Simulation summary

When Ge3Si2Sn (P3m1, trigonal) is calculated with GFN1-xTB (tight binding), the volume per atom is 24.6 Å^3/atom. We ran MACE-MPA-0 (machine-learned potential) on Li2NbSe6Ta (R3, rhombohedral) and found that its volume per atom is 22.7 Å^3/atom. We ran DFT (PBE) on ordered In0.25Ga0.75Sb (Pm, monoclinic) and found that its bulk elastic modulus is 42 GPa. In experiments on O5Ta2 (Pmmm) at ambient pressure, the volume is 12.73 Å³/atom (diffraction). When O5Ta2 (Pmmn, orthorhombic) (at 10 GPa) is calculated with DFT (PBEsol), the volume per atom is 13.3 Å^3/atom. When HfTiNb2N4 (P2/m) (+0.75% biaxial strain in the (001) plane) is calculated with DFT (PBE), the volume per atom is 10.8 Å^3/atom. When Al6P2As3Sb (P3m1) is calculated with DFT (r2SCAN), the D_calc is 4.300 g/cm^3, the mean nearest-neighbor separation is 2.567 Å, the unit-cell edge length a is 3.680 Å, the lattice parameter c is 18.78 Å and the mean radius of the first coordination shell around the aluminum site is 2.617 Å. We ran DFT (PBE) on Al2BaO6Zr (R32, rhombohedral) (at 6 GPa) and found that its volume strain εV is -3.505 %. We ran DFT (LDA) on CdMgO4Pb2 (P4mm, tetragonal) and found that its conduction-band effective mass is 0.35 m0. Measurements on CW (P-6m2) find a volume of 10.38 Å³/atom (diffraction). When hexagonal CW is calculated with DFT (PBE), the volume per atom is 10.5 Å^3/atom. When CCrN3Ti3 (Cm, monoclinic) (-3% uniaxial strain parallel to [001]) is calculated with CHGNet 0.3.0 (machine-learned potential), the strain energy is 4.658 meV atom⁻¹ and the uniaxial stress (+ tensile, − compressive) is -5.257 GPa. When Br2LiN2Sc (P2_1/c, monoclinic) is calculated with DFT (PBE), the volume per atom is 23.9 Å^3/atom. We ran DFT (PBEsol) on a two-dimensional (2D) nanosheet of Bi5SbTe9 (remark: doubtful) and found that its reciprocal of the direction-averaged inverse hole effective mass is 1.093 m0.